Calculated properties

In experiments on TmPt3 (Pm-3m), the formation enthalpy is -364 kJ/mol (give or take 0.022, by direct synthesis calorimetry). L12 TmPt₃ was studied in AM05, where its E_form equals -1.1 eV per atom.
Within r²SCAN0, Tl₂TeBr₆ in P4/mnc is found to have an E_form of -0.7 eV per atom.